DFT results

[DFT-HSE06] Ga2 O7 Si2 (C2/m): average volume per atom = 10.4 Å3/atom
[DFT-r2SCAN] silver indium sulfide (R-3m): average volume per atom = 19.9 Å3/atom [experimental value: volume = 19.76 Å³/atom (diffraction)]